Computed values

FePtNi$_{4}$ (P3m1), +1% equibiaxial strain in (0001); PBEsol; strain normal to the (0001) plane -0.778 %
GeBiSbTe4, sheet, +1% uniaxial strain in its plane, at right angles to a shortest lattice vector; PBE; mean electron effective mass 0.11 m_e
Zr$_{2}$TiPdSi$_{4}$ (Pm), uniaxially strained by +3% along [001]; PBEsol; density of states within about 0.2 eV of the Fermi level 0.417 states/eV per atom; energy relative to the unstrained cell 3.859 meV/atom; uniaxial stress, positive in tension 2.504 GPa
wurtzite ZnS (P63mc), started as wurtzite; WC; calculated smallest direct gap 2.127 eV; vs measured: band gap = 3.91 eV (2H, 2 K, gap at Gamma)
ZB InAs, -1.5% equibiaxial strain in (001); HSE06; calculated smallest direct gap 0.456 eV; vs measured: unstrained InAs (cubic, F-43m): band gap = 0.36 eV (300 K)
KMgP (P4/nmm), -1.5% equibiaxial strain in (110); HSE06@PBE; calculated band gap 2.71 eV
IrCu5 (R-3m); WC; calculated band gap 0.00 eV
CsBiZr$_{2}$O$_{6}$ (P4/mmm); r2SCAN; calculated band gap 2.33 eV
hcp Cu; LDA; density of states within about 0.2 eV of the Fermi level 0.316 states/eV per atom
wurtzite GaSb; PBEsol (remark: without LO-TO splitting); highest zone-center phonon frequency 221 cm-1; vs measured: GaSb (F-43m): highest zone-centre phonon = 226 cm⁻¹ (by Raman scattering, on a bulk sample)
MgCdZn$_{2}$O$_{4}$ (Pm), uniaxially strained by +3.6% along [010]; PBE; energy relative to the unstrained cell 5.083 meV/atom; uniaxial stress, positive in tension 3.482 GPa
Si$_{5}$GeN$_{8}$ (Pm), +3% equibiaxial strain in (001); MS2; calculated band gap 3.82 eV
Hg$_{2}$Ag$_{4}$Cl$_{5}$Br (P3m1); PET-OMAD-S (machine-learned potential); formation energy -0.34 eV/atom
WReTe4 (Cm), at 3 GPa; r²SCAN+D3(BJ); lattice constant a 14.10 Å; lattice constant b 3.366 Å; lattice constant c 6.225 Å; density 10.07 g/cm³; mean distance to the nearest neighbour 2.675 Å; mean distance from the Re site to its 6 nearest neighbours 2.695 Å
ZrSi3Ge4 (P3m1); PET-MAD-S 1.6 (machine-learned potential); volume 23.1 Å³/atom
HfZrN2 (P3m1), at 6 GPa; PBEsol; change in volume -2.065 %
Sn$_{2}$HfS$_{6}$ (P$\bar{3}$m1), -3% equibiaxial strain in (0001); GLLB-SC; hole mass (harmonic mean over directions) 0.428 m_e
tetragonal SrRuO$_{3}$ (I4/mcm), +1% equibiaxial strain in (001); r2SCAN; calculated band gap 0.00 eV; vs measured: unstrained SrRuO3 (phase not stated): band gap = 0 eV (metallic, no gap)
ZrCrN$_{2}$ (P$\bar{6}$m2), in the ZrWN$_{2}$ lattice; PBEsol; net magnetic moment 0.69 μB/atom
NiCu (Cmmm); PBEsol; energy relative to the CuPt type structure 54.03 meV/atom
Fe$_{2}$TiO$_{5}$ (Cmc2$_{1}$); rigid-ion Morse (force field); volume 11.1 Å³/atom; vs measured: Fe2TiO5 (C2/c): volume = 10.43 Å³/atom (diffraction)
H$_{2}$CdO$_{2}$ (P$\bar{3}$m1); rev-vdW-DF2; density 4.846 g/cm³; mean distance to the nearest neighbour 1.249 Å; lattice constant a 3.545 Å; lattice constant c 4.611 Å; mean distance from the Cd site to its 6 nearest neighbours 2.328 Å; vs measured: density = 4.79 g/cm³ (given as specific gravity), a = 3.496, c = 4.702 Å
PtAs2 (Pa-3); rev-vdW-DF2; bulk modulus 136 GPa; vs measured: bulk modulus = 224 GPa (cubic pyrite, powder, synchrotron X-ray diffraction in diamond anvil cell)
Ba2LaAu3O6 (P4/mmm); MACE-MPA-0 (machine-learned potential) (remark: without LO-TO splitting); highest zone-center phonon frequency 565 cm-1
BiInSe$_{2}$Te, ultrathin sheet; SCAN (remark: doubtful); electron affinity 5.08 eV
Sc$_{2}$AlN$_{3}$ (Cm); PBE (remark: doubtful: it includes the strain energy of another functional's geometry); formation energy -1.54 eV/atom
TaNbN$_{2}$ (Pmm2), pressure: 3 GPa; AM05; volume 10.5 Å³/atom
CdSb (Pbca), -1% biaxial strain in the (010) plane; PBE; volume 29.9 Å³/atom; vs measured: unstrained CdSb (Pbca): volume = 28.46 Å³/atom (diffraction)
PtCu$_{5}$ (C2/m), uniaxially strained by +1% along [001]; MEAM (force field); energy relative to the unstrained cell 0.441 meV/atom; uniaxial stress, positive in tension 1.106 GPa
VTi$_{3}$Si$_{2}$Ge$_{2}$ (Pm), -2.4% equibiaxial strain in (010); r2SCAN; lattice constant a 4.865 Å; lattice constant b 3.731 Å; lattice constant c 6.390 Å; density 5.669 g/cm³; mean distance to the nearest neighbour 2.468 Å; shortest distance from Ge to its first shell of neighbours 2.480 Å
LaY4N5 (R-3m); PBE; elastic constant C33 305.3 GPa; elastic constant C44 104.0 GPa
WSeTe (P-6m2); HSE06@PBE; calculated band gap 1.14 eV